Computed values

PBEsol predicts that tetragonal MnPt5Ni6 [P4/mmm] (+2% biaxial (001) strain at constant perpendicular cell length) has a calculated energy gap of 0.00 eV.
LDA gives VSnTe4 [P3m1] (spins ferromagnetic) a calculated energy gap of 0.00 eV.
Experimentally, unstrained AlSb (F-43m) has a band gap of 1.68 eV (27 K). GW (G₀W₀@PBE) predicts that zinc blende AlSb (ε_biax = +3% in the (110) plane) has a calculated energy gap of 1.31 eV.
Measurements on CdZn3O4 (alloy, P63mc) find a band gap of 2.46 eV (film, near-band-edge luminescence). HSE06@PBE gives CdZn3O4 [Cm] (P1 order with 46% unlike pairs) a calculated energy gap of 2.02 eV.
PBE0@PBE predicts that monoclinic ordered CdS0.5Se0.5 [Cm] has a calculated energy gap of 2.39 eV.
When Si0.5Ge0.5 (alloy, amorphous) is measured, the optical gap is 1.43 eV (film, hydrogenated a-Si,Ge:H, about 50 at.% Ge, magnetron sputtered, Tauc plot). GFN1-xTB (tight binding) gives wurtzite Si0.5Ge0.5 a calculated energy gap of 0.46 eV.
PBEsol gives monoclinic Al5BN3P3 [Cm] (at a pressure of 12 GPa) a calculated energy gap of 0.00 eV.
MS2 gives monoclinic ordered AlP0.375As0.625 [Pm] ([001] axis strained uniaxially by -1.2%) a calculated energy gap of 1.66 eV.
PBE gives Ta7NbC8 [C2/m] (+2% biaxial strain in the (001) plane) a calculated energy gap of 0.00 eV.
As measured, PbSe0.5Te0.5 (alloy, Fm-3m) has a band gap of 0.3 eV (300 K, optical gap). PBE gives Pb2SeTe [R-3m] a calculated energy gap of 0.60 eV.
B3LYP predicts that trigonal Ge2Sc2Te5 [P-3m1] ([0001] axis strained uniaxially by +0.75%) has a calculated energy gap of 1.54 eV.
PBE gives trigonal AuAg2Sb2 [P-3m1] (at a pressure of 2 GPa) a calculated energy gap of 0.00 eV.
When unstrained ZnSe0.5Te0.5 (alloy, F-43m) is measured, the band gap is 2.12 eV. HSE06@PBE predicts that trigonal ordered ZnSe0.5Te0.5 [P3m1] ([1-100], [0001] shear strain component = +3%) has a calculated energy gap of 1.35 eV.
In the lab, LiAlSe2 (Pna21) shows a band gap of 3.6 eV (powder, optical band gap). HSE06@PBE predicts that rhombohedral LiAlSe2 [R-3m] has a calculated energy gap of 2.34 eV.
HSE06 predicts that trigonal Ge2SbBiS5 [P3m1] has a calculated energy gap of 0.86 eV.
HSE06@PBE gives alpha-CsSnI3 a calculated energy gap of 0.83 eV.
revPBE gives a two-dimensional crystal of GeCrTe3 (under an in-plane biaxial strain of +2.4%) a calculated energy gap of 0.67 eV.
PBE+D3(BJ)+SOC predicts that orthorhombic ordered Au2Sb0.25As0.75 [Amm2] has a calculated energy gap of 0.00 eV.
LDA gives orthorhombic TiMo3Se8 [Imm2] a calculated energy gap of 0.00 eV.
PBE predicts that orthorhombic CrMnS2 [Imm2] has a calculated energy gap of 0.00 eV.
PBE gives cubic Ba2TiSnO6 [Fm-3m] (at a pressure of 8 GPa) a calculated energy gap of 3.19 eV.
In the lab, C (Fd-3m) shows a band gap of 5.5 eV (diamond, 300 K). GW (G₀W₀@LDA) gives cubic C [Fd-3m] a calculated energy gap of 5.63 eV.
As measured, NbO2 (I41/a) has a band gap of 0.88 eV. HSE03 predicts that tetragonal NbO2 [I4/mmm] has a calculated energy gap of 0.00 eV.
PBE gives tetragonal AlGe2TaO6 [P4/mmm] (at a pressure of 20 GPa) a calculated energy gap of 1.22 eV.
r²SCAN gives FeCoPt2 [Fm-3m] (remark: not the ground state) a calculated energy gap of 0.00 eV.
r²SCAN+rVV10 gives monoclinic BiSb3Se2Te4 [Cm] ([010] axis strained uniaxially by +0.75%) (remark: doubtful: the gap is so narrow that the bands may be crossed or inverted) a calculated energy gap of 0.08 eV.
Experimentally, InBO3 (R-3c) has a band gap of 5.4 eV (powder). LDA predicts that calcite-type InBO3 has a calculated energy gap of 2.83 eV.
Measurements on MnO (Fm-3m) find a band gap of 4.1 eV (powder, O K-edge x-ray emission and absorption). PBE predicts that MnO [R-3m] has a calculated energy gap of 0.88 eV.
As measured, LaAlO3 (perovskite) at ambient pressure has a band gap of 5.6 eV (d-state bandgap). HSE06 gives cubic perovskite LaAlO3 (at a pressure of 9 GPa) a calculated energy gap of 5.03 eV.
LDA gives tetragonal Pb2HgSn2Te5 [P4mm] (ε_biax = +1% in the (001) plane) a calculated energy gap of 0.00 eV.
As measured, GaP0.5As0.5 (alloy, F-43m) has a band gap of 2.0 eV (300 K). PBEsol gives orthorhombic ordered GaP0.5As0.5 [Pmn21] a calculated energy gap of 1.03 eV.
LDA gives tetragonal Be3B2O6 [P42/mnm] a calculated energy gap of 7.27 eV.